Simulation summary

Calculations on HfZrTiN3 (P3m1) (+1% biaxial strain in the (0001) plane) with DFT-PBEsol yield a volume of 11.0 Å³/atom.
With DFT-PBEsol, we obtain for ordered SnS0.5Se0.5 (R-3m, #166) a volume of 24.9 Å³/atom.
Calculations on Fe2Co3Ni (P3m1) (+3% biaxial strain in the (11-20) plane) with MACE-MPA-0 (machine-learned potential) yield a volume of 11.8 Å³/atom.
With DFT-r2SCAN, we obtain for wurtzite InSb (P63mc) (started as Cmc21) a volume of 35.3 Å³/atom. In the lab, InSb (F-43m) shows a volume of 34.12 Å³/atom (diffraction).
Calculations on hexagonal close-packed Ag (hexagonal close-packed starting structure) with DFT (LDA) yield a volume of 16.1 Å³/atom. In experiments on it, the volume is 17.81 Å³/atom (diffraction).
Calculations on In4NPAs2 (R3m, #160) with GFN1-xTB (tight binding) yield a volume of 24.5 Å³/atom.
Calculations on In2Ag2Au (Aea2, #41) (2 GPa) with DFT-PBEsol yield a volume of 20.1 Å³/atom.
With PET-OMat-S (machine-learned potential), we obtain for tetragonal SiS2 (I-42d) a volume of 23.3 Å³/atom. Experimentally, it has a volume of 21.34 Å³/atom (diffraction).